DFT results

formula	symmetry	case	method	remark	volume [A^3/atom]	measured
Nb4Fe5Co3	P6_3/mmc	-	DFT (PBE)	-	13.0	-
BaAl2TiO6	R32	at 4 GPa	DFT (PBE)	-	10.8	-
AgAs2	Pnnm	-	DFT (PBE)	-	23.0	-
TiWO5	Pmn2_1	-1% biaxial strain in the (001) plane	PET-OMAD-S (machine-learned potential)	-	12.9	-
AlBP2	P-6m2	-	PET-MAD-S 1.6+D3(BJ) (machine-learned potential)	-	20.5	-
AlB5As6	Amm2	-	PBE+D3(BJ)	-	18.6	-
LiOH	P4/nmm	+0.75% uniaxial strain along [100]	PBE+D3(BJ)	-	8.4	unstrained LiOH (P4/nmm): volume = 9.08 Å³/atom (diffraction)
La2PbTiO6	R-3	-	DFT (PBE)	-	15.4	-
TiNbMo2N4	Cm	-	DFT (PBEsol)	-	9.9	-
W2NbCN2	Pm	-	MACE-MPA-0 (machine-learned potential)	-	11.2	-
ordered Hf0.5Ti0.5Si2	F222	at 2.5 GPa	DFT (PBE)	-	15.0	-
LaPt3B	P6/mmm	+1.6% biaxial strain in the (0001) plane	DFT (PBEsol)	-	16.4	-
Cd2MgZnS2Se2	Fmm2	-2.4% uniaxial strain along [010]	DFT (PBE)	-	25.3	-
InGa3P3As	Cm	-	DFT (PBEsol)	-	21.9	-
MgCdZn2S4	P3m1	-	CHGNet 0.3.0 (machine-learned potential)	-	22.4	-
SbI3	P6_3	-2.4% uniaxial strain along [11-20]	r2SCAN+D3(BJ)	-	43.0	unstrained SbI3 (R-3): volume = 42.20 Å³/atom (diffraction)
CsSrI3	Pm-3m	-	DFT (PBEsol)	doubtful	50.7	-
Ti2MoN3	P-3m1	-	DFT (PBEsol)	-	9.4	-
theta-TaN	P-6m2	-	r2SCAN+rVV10	-	10.8	volume = 10.78 Å³/atom (diffraction)
Ti2N2S	Cmc21	at 2 GPa	PET-MAD-S 1.6 (machine-learned potential)	-	17.6	-
ordered Ge0.375Si0.625	Cmm2	+1.6% uniaxial strain along [010]	Tersoff (force field)	-	21.1	-
ordered In0.5Ga0.5Se	I222	-2% biaxial strain in the (001) plane	PET-MAD-S 1.6 (machine-learned potential)	-	25.5	-
MgZnSiO4	C2/m	-2% uniaxial strain along [010]	CHGNet 0.3.0 (machine-learned potential)	-	10.9	-
In5GaSe5S	P3m1	+3% uniaxial strain along [1-100]	PBE+D3(BJ)	-	28.3	-